Simulation summary

La2PdAs2 (space group P63/mmc) was studied in r2SCAN, where its modulus of rigidity (G) equals 43 GPa and its Young's modulus of elasticity equals 110 GPa.
Li3BaCd (space group Fmm2, orthorhombic) was studied in r2SCAN, where its density equals 3.18 g/cm^3, its energy relative to the most stable decomposition products equals 22 meV/atom, its cohesive energy per atom equals 1.69 eV atom⁻¹ and its total DOS at the Fermi energy equals 0.51 per eV per atom.
Within r2SCAN, ordered Ta0.5Nb0.5Tc (space group Fm-3m, cubic) is found to have a density of 12.20 g/cm^3, an energy relative to the most stable decomposition products of 1 meV/atom, a cohesive energy per atom of 7.23 eV atom⁻¹ and a total DOS at the Fermi energy of 0.28 per eV per atom.
KPdI4 (space group Pmmm, orthorhombic) was studied in r2SCAN+rVV10, where its density equals 4.21 g/cm^3, its energy relative to the most stable decomposition products equals 161 meV/atom, its cohesive energy per atom equals 2.41 eV atom⁻¹ and its total DOS at the Fermi energy equals 0.36 per eV per atom.
As measured, LiSrAs (Pnma) has a volume of 23.13 Å³/atom (295 K, diffraction). LiSrAs (space group P4/nmm, tetragonal) was studied in PBE, where its volume per atom equals 23.6 A^3/atom.
Rh3Ge (space group Pm-3m, cubic) was studied in r2SCAN, where its density equals 11.44 g/cm^3, its energy relative to the most stable decomposition products equals 148 meV/atom, its cohesive energy per atom equals 5.25 eV atom⁻¹ and its total DOS at the Fermi energy equals 1.18 per eV per atom.
Y3Au3Sb4 (space group I-43d) was studied in HSE06 with spin-orbit coupling, where its calculated bandgap energy equals 0.86 eV.
Within r2SCAN0, ordered Cs0.6Na0.2Li0.2F (space group Cm, monoclinic) is found to have a net magnetic moment μ of 0.00 μB/atom.
GdMgAg (space group P-62m) was studied in PBE, where its volume per atom equals 24.4 A^3/atom.
Within HSE06, Ag3NbO4 (space group P2/c, monoclinic) is found to have a calculated Eg^dir of 2.21 eV.
Ba2ZnO2Te (space group P4/mmm) was studied in HSE06, where its calculated Eg^dir equals 0.94 eV.
Y2FeCrO6 (space group P21/c, monoclinic) was studied in r2SCAN+U, where its E_form equals -3.04 eV atom⁻¹.
A15 Mo3Os (space group Pm-3n, cubic) was studied in r2SCAN, where its N(EF) divided by the mean N(E) on the emptier side equals 1.31 and its average density of states on the emptier side equals 0.70 per eV per atom.
NaTlIn (space group P63mc, hexagonal) was studied in r2SCAN, where its E_form equals -0.15 eV atom⁻¹.
K3Fe4S6 (space group Fmm2, orthorhombic) was studied in r2SCAN, where its calculated Eg^dir equals 0.46 eV.
Within PBE, TbNiGa2 (space group Cmmm) is found to have an E_form of -0.64 eV atom⁻¹.
In the lab, BiSCl (Pnma) shows a volume of 25.33 Å³/atom (diffraction). demicheleite-(Cl) (bismuth sulfochloride) was studied in r2SCAN+D4, where its volume per atom equals 26.1 A^3/atom.
Mn4PbSb3 (space group Cmcm, orthorhombic) was studied in r2SCAN, where its E_form equals -0.15 eV atom⁻¹.
Within r2SCAN+rVV10, Tl2VOF5 (space group Imm2, orthorhombic) is found to have an E_form of -2.48 eV atom⁻¹.
Rb3MnO3 (space group C2/m, monoclinic) was studied in r2SCAN, where its calculated Eg^dir equals 1.01 eV.
Within r2SCAN, HfVSi (space group P4/nmm, tetragonal) is found to have a density of 9.00 g/cm^3, an energy relative to the most stable decomposition products of -89 meV/atom, a cohesive energy per atom of 6.02 eV atom⁻¹ and a total DOS at the Fermi energy of 0.39 per eV per atom.
Within r2SCAN, La2EuS2F4 (space group I4/mmm, tetragonal) is found to have a volume per atom of 18.1 A^3/atom.
Within r2SCAN, YRhPtSnSi (space group P4/nmm, tetragonal) is found to have an E_form of -1.07 eV atom⁻¹.
rhombohedral double perovskite Ba2BiSbO6 was studied in r2SCAN, where its density equals 7.41 g/cm^3, its energy relative to the most stable decomposition products equals -42 meV/atom and its cohesive energy per atom equals 4.83 eV atom⁻¹.